Simulation summary

Ga2Al4N3P3 (P3m1)
functional: GAM
cell volume per atom: 15.5 Å^3/atom

GeSi5 (P3m1, no. 156), +2.4% uniaxial strain along [11-20]
functional: DFT-LDA
cell volume per atom: 20.4 Å^3/atom

RbUO3Cl (P21/m, no. 11)
functional: MACE-MPA-0 (machine-learned potential)
cell volume per atom: 22.7 Å^3/atom
expt.: volume = 20.88 Å³/atom (296 K, diffraction)

B20 CoGe (P213), +1.5% biaxial strain in the (111) plane
functional: DFT (PBEsol)
cell volume per atom: 12.2 Å^3/atom